First-principles data

crystal, symmetry, functional, V/N [Å³/atom], observed
B20 RuGe, P213, r2SCAN0, 13.9, -
Ag3Pd6Sb, "C2/m, no. 12", r²SCAN, 16.0, -
Cr2Fe5Li5O12, "C2, no. 5", r2SCAN+U, 9.0, -
Mo3Ni2O8, "P63mc, no. 186", r2SCAN+U, 10.9, -
RbAlSiO4, Pna21, r2SCAN+rVV10, 15.1, -
MgTeO4, "P21/c, no. 14", HSE, 11.1, -
Cu4Sr3As4, "P-3m1, no. 164", r²SCAN, 21.6, -
U2Ir3Ga, P63/mmc, r²SCAN, 17.6, -
Cr2MgTe4, "Fd-3m, no. 227", r²SCAN, 28.1, -
CuZr3O, "Cmcm, no. 63", r²SCAN, 16.4, -
GeSi7, P-43m, r2SCANh, 20.4, -
K2W(O2)4, R-3c, r2SCANh, 14.9, volume 14.92 Å³/atom (diffraction)
Sr2Rh12As7, P-6, r²SCAN, 16.1, -
CrNaCs2Cl6, "Fm-3m, no. 225", HSE, 28.1, -
PtMgO3, "R-3, no. 148", r²SCAN, 10.8, -
Zn2Cd2Te3Se, "C2, no. 5", HSE, 30.4, -
Sb2O3, Fd-3m, r2SCANh, 18.1, volume 17.34 Å³/atom (diffraction)
RhHf, "Pm-3m, no. 221", r²SCAN, 17.1, volume 16.80 Å³/atom (diffraction)
Sc3Cu3Te8, "R-3m, no. 166", r²SCAN, 27.7, -
Bi2SeS2, "R-3m, no. 166", HSE, 29.9, -
Nb5Sr4O15, "C2/m, no. 12", r2SCAN+rVV10, 13.3, -
BeCu2GeTe4, "I-4, no. 82", r²SCAN, 25.6, -
In3ScN4, "Cm, no. 8", r²SCAN, 15.3, -
CsErCdTe3, Cmcm, r2SCAN+rVV10, 36.4, "volume 36.59 Å³/atom (293 K, diffraction)"
Rb3NbO8, "I-42m, no. 121", r2SCANh, 16.7, -
BiBO3, "P21/c, no. 14", r2SCANh, 13.1, volume 13.07 Å³/atom (diffraction)
Ge2TeS, "P21/m, no. 11", HSE, 24.7, -
Ta5Nb3, P4/mmm, r²SCAN, 18.0, -
Al2BeSiN4, "I-42m, no. 121", r2SCAN+rVV10, 9.4, -
AlPtAc, "P213, no. 198", r²SCAN, 25.7, -
VCe6O12, "R-3, no. 148", r²SCAN, 14.6, -
NbRbO3, "P4mm, no. 99", r²SCAN, 16.2, NbRbO3 (P-1): volume 17.27 Å³/atom (diffraction)